optB88-vdW run on orthorhombic PtSi2Ti [Pmn21] (remark: doubtful: it includes the strain energy of another functional's geometry) finished: energy of formation = -0.44 eV per atom
r2SCAN+D3(BJ) run on trigonal Ga4SeTe3 [P3m1], substitutional cadmium impurity at the gallium site (Cd_Ga) (site 3 of 4), 6.25% Cd (remark: doubtful: the moment doesn't fit the electron count, so bands are partly filled on this k-mesh) finished: net spin moment of the cell = 0.556 μB, largest spin moment on one atom = 0.036 μB
PBE+D3(BJ) run on Mo2SeS3 [Cm], sheet, 1 layer (remark: doubtful) finished: electron affinity = 3.80 eV
PBEsol run on TiSi [Cmmm], neutral H interstitial, 32-atom cell finished: density of states within about 0.4 eV of the Fermi level = 0.577 states/eV per atom
LDA run on rhombohedral BaCaO8Pt3 [R3m] finished: bulk modulus = 129 GPa
vdW-DF-cx run on trigonal Ge3Si4Sn [P3m1], neutral missing germanium atom (V_Ge) (site 2 of 3), 32-atom cell finished: density of states within about 0.4 eV of the Fermi level = 0.147 states/eV per atom
PBE run on tetragonal CN4Nb5 [I4/m], (001) surface plane, 6.6 Å film finished: mean distance to the nearest neighbour = 2.146 Å, distance between the film's outermost nuclei = 4.888 Å, shortest distance between two atoms = 2.061 Å
LAK run on cubic C3Hf4N [Pm-3m], neutral missing carbon atom (V_C), 32-atom cell, from the pure elements (remark: doubtful: it includes the strain energy of another functional's geometry) finished: defect formation energy = 1.83 eV
rSCAN run on trigonal Te [P3121] (remark: doubtful: the gap is so narrow that the bands may be crossed or inverted) finished: computed band gap = 0.10 eV [experimental value: band gap 0.32 eV (298 K)]
PW91 run on rocksalt HfN [Fm-3m], neutral nitrogen self-interstitial (N_i), 32-atom cell finished: density of states within about 0.4 eV of the Fermi level = 0.290 states/eV per atom
PBEsol run on BaSr2O3 [P-3m1], (10-10) surface, 9.6 Å film finished: electron affinity = 2.10 eV
rev-vdW-DF2 run on SnSiO4 [Cmmm] (remark: doubtful: it includes the strain energy of another functional's geometry) finished: energy of formation = -2.21 eV per atom
r2SCAN run on rhombohedral C5Si4Ta [R3m] (remark: doubtful: the average over energy may be far from the value at the Fermi level itself, and can even change the other way) finished: density of states within about 0.4 eV of the Fermi level = 0.184 states/eV per atom
PBE run on tetragonal FLi4N [I41/a] (remark: doubtful) finished: hole mass (harmonic mean over directions) = 4.289 m_e
PBEsol+D3(BJ) run on α-AlLiO2, (11-20) surface plane, 5.7 Å film finished: ionization potential = 6.06 eV
PBE run on HfZrMo2C4 [C2/m], (010) surface, 4.7 Å film (remark: doubtful: it includes the strain energy of another functional's geometry) finished: surface energy = 2.88 J/m²
r2SCAN run on tetragonal O4TiV [P-421m] finished: lattice constant a = 4.541 Å, lattice constant c = 5.889 Å
PBE run on LaFeSi [P4/nmm], neutral Si vacancy, 24-atom cell finished: mean outward shift of the defect site's first shell of neighbours = -0.025 Å, largest shift of a host atom = 0.113 Å
HSE06 run on rhombohedral CrKS2 [R-3m] finished: computed widest gap near the Fermi level = 2.356 eV, computed gap between filled and empty levels = 2.356 eV, largest spin moment on one atom = 3.158 μB [experimental value: ordered moment 3.04 μB (powder, for Cr, neutron diffraction)]
r2SCAN run on monoclinic AuCs2CuO2 [C2/m], substitutional zinc impurity at the copper site (Zn_Cu), 1 in 6 (remark: doubtful: the moment doesn't fit the electron count, so bands are partly filled on this k-mesh) finished: computed widest gap near the Fermi level = 1.068 eV, computed gap between filled and empty levels = 0.000 eV
PBE+D3(BJ) run on orthorhombic Mo3NbSe8 [Pmm2], substitutional sulfur impurity at the selenium site (S_Se) (site 3 of 4), 1 in 16 finished: lattice constant a = 3.308 Å, lattice constant b = 12.55 Å, lattice constant c = 5.733 Å, mean distance from the doped site to its 3 nearest neighbours = 2.409 Å, change in volume per atom = -0.681 %
PET-OMat-S (machine-learned potential) run on FeB4 [Pnnm], (010) surface, 5.3 Å film finished: surface energy = 3.87 J/m²
PBEsol run on CaC2-type LuC2 [I4/mmm], (100) surface, 7.0 Å film finished: density of states within about 0.2 eV of the Fermi level = 0.264 states/eV per atom
LDA run on SnSeS [Imma], (110) surface, 10.8 Å film (remark: doubtful: it includes the strain energy of another functional's geometry) finished: surface energy = 0.43 J/m²